First-principles data

HLE16 predicts that Si$_{2}$HCl$_{5}$ (space group P2$_{1}$/c, No. 14) (remark: doubtful) has an effective mass of electrons of 8.56 m_0.
HSE06 predicts that Ta$_{2}$Nb$_{3}$Ag (space group Cmmm, No. 65) has an incompressibility of 171 GPa.
WC predicts that Pb$_{3}$Si$_{13}$ (space group R3m, No. 160) (at 2 GPa) has a near-Fermi-level density of states (DOS, window half-width ≈ 0.4 eV) of 0.158 states/eV per atom.
HSE06@PBE gives ordered Li$_{0.5}$Na$_{0.5}$TaSe$_{3}$ (space group Amm2, No. 38) a calculated bandgap energy of 1.90 eV.
MACE-MPA-0 (machine-learned potential) predicts that fergusonite LuNbO$_{4}$ (+3% biaxial strain in the (001) plane) has a strain energy per atom of 10.85 meV/atom and an average in-plane normal stress (+ tensile, − compressive) of 3.576 GPa.
PBEsol gives ScNi$_{2}$TaO$_{6}$ (space group R3, No. 146) a C$_{33}$ of 276.7 GPa, a C$_{44}$ of 81.90 GPa, a maximum atom-resolved spin moment of 1.403 Bohr magnetons, a Poisson's ratio ν$_{H}$ in the Hill approximation of 0.334, a v$_{L}$ (polycrystal) of 6.441 km/s and a v$_{t}$ (polycrystal) of 3.218 km/s.
Measurements on LiZnGe (P-6m2) find a volume of 16.49 Å³/atom (diffraction). HSE06 gives LiZnGe (space group P6$_{3}$/mmc, No. 194) a mean atomic volume of 16.5 A^3/atom.
PBEsol gives W$_{3}$Pb (space group Pm$\bar{3}$n, No. 223) (on the lattice of W3Ge) a calculated bandgap energy of 0.00 eV.
HSE06 predicts that Li$_{2}$HgSiS$_{2}$Se$_{2}$ (space group Aem2, No. 39) has a ΔE$_{f}$ of -0.88 eV per atom.
PBEsol predicts that Zr4Ir2Co (space group R-3m) (at 8 GPa) has a magnetic moment of 0.11 μ_B/atom.
Measurements on unstrained C6H8N2O2 (P21/c) find a volume of 8.64 Å³/atom (173 K, diffraction). r2SCAN+D3(BJ) predicts that C$_{6}$H$_{8}$N$_{2}$O$_{2}$ (space group P2$_{1}$/c, No. 14) (+2.4% biaxial strain in the (001) plane) has a mean atomic volume of 8.7 A^3/atom.
CHGNet 0.3.0 (machine-learned potential) gives Sc$_{6}$TeO$_{12}$ (space group R$\bar{3}$, No. 148) (at 12 GPa) a mean atomic volume of 10.9 A^3/atom.
MACE-MPA-0 (machine-learned potential) gives ordered Sn$_{0.5}$Ge$_{0.5}$In$_{2}$Se$_{4}$ (space group R3m, No. 160) a mean atomic volume of 29.0 A^3/atom.
r2SCAN gives Hf2NbB4 (space group Immm) a density of 10.44 g/cc, a mean nearest-neighbour distance of 2.096 Å, a lattice parameter a of 3.148 Å, a b-axis length of 3.426 Å, a unit cell dimension c of 14.54 Å and a mean distance d$_{avg}$ of the 7 nearest atoms from the Hf site of 2.509 Å.
In the lab, MnAu2 (body-centred tetragonal, I4/mmm) shows a density of 15.33 g/cm³ (powder, Debye-Scherrer X-ray diffraction). r2SCAN predicts that MnAu$_{2}$ (space group C2/m, No. 12) has a density of 14.69 g/cc, a mean nearest-neighbour distance of 2.790 Å, a lattice parameter a of 8.977 Å, a b-axis length of 4.073 Å, a unit cell dimension c of 5.760 Å and a β (conventional cell) of 105.5 deg.
r2SCAN predicts that Ni$_{5}$PtSi$_{3}$ (space group Amm2, No. 38) has a density of 9.001 g/cc, a mean nearest-neighbour distance of 2.276 Å, a lattice parameter a of 3.257 Å, a b-axis length of 10.41 Å, a unit cell dimension c of 6.234 Å and a mean distance d$_{avg}$ of the 4 nearest atoms from the Pt site of 2.361 Å.